First-principles data

1. rubidium vanadium chloride RbVCl3 (P6_3/mmc), (0001) plane strained biaxially by +2.25%, remaining dimensions unchanged: GGA-PBE largest on-site spin moment 2.608 μB, strain energy 2.174 meV per atom, mean in-plane stress (negative in compression) 0.671 GPa; vs experiment: unstrained RbVCl3 (P63/mmc): ordered moment = 2.3 μB (for V, extrapolated to 0 K)
2. CaNiC2O6 (R-3): PBE+U largest on-site spin moment 1.810 μB
3. europium aluminum silicide EuAl2Si2 (P-3m1), in the CaAl2Si2 lattice: GGA-PBE largest on-site spin moment 6.674 μB
4. Mn2Sb2O5 (P-3m1), under 1.5 GPa pressure: optB88-vdW largest on-site spin moment 4.507 μB
5. cubic perovskite RbMnF3 (Pm-3m), on the lattice of RbVF3: GGA-PBE largest on-site spin moment 4.494 μB
6. Sr2HfRuO6 (I4/m): HSE06 hybrid DFT largest on-site spin moment 1.168 μB
7. manganese chloride MnCl3, two-dimensional (2D) nanosheet: HSE06 hybrid DFT largest on-site spin moment 3.924 μB
8. SnGeRhVTe6, two-dimensional (2D) nanosheet, +2.4% in-plane biaxial strain: r2SCAN meta-GGA largest on-site spin moment 1.907 μB
9. manganese cadmium chloride MnCdCl4, two-dimensional (2D) nanosheet, in the MgCdCl4 lattice: GGA-PBE largest on-site spin moment 4.322 μB
10. AgCrZrS4 (P2/m): GGA-PBE largest on-site spin moment 2.664 μB
11. cadmium manganese zinc sulfide CdMn2ZnS4 (Pm): GGA-PBEsol (remark: not the ground state) largest on-site spin moment 4.215 μB
12. Rb2FeAs2O7 (Cc): r2SCAN meta-GGA largest on-site spin moment 3.630 μB
13. indium manganese fluoride In3MnF6 (P4/mnc): r2SCAN meta-GGA largest on-site spin moment 4.520 μB
14. WVSeTe3 (P3m1): optB88-vdW largest on-site spin moment 0.987 μB
15. potassium strontium iron oxide KSrFeO3 (Cmce): r2SCAN meta-GGA largest on-site spin moment 3.850 μB
16. copper manganese oxide CuMnO2 (P-1), under 3 GPa pressure: mBJ largest on-site spin moment 3.545 μB; vs experiment: CuMnO2 (triclinic, magnetically ordered, P-1) at ambient pressure: ordered moment = 3.05 μB (powder, for Mn, earlier neutron diffraction)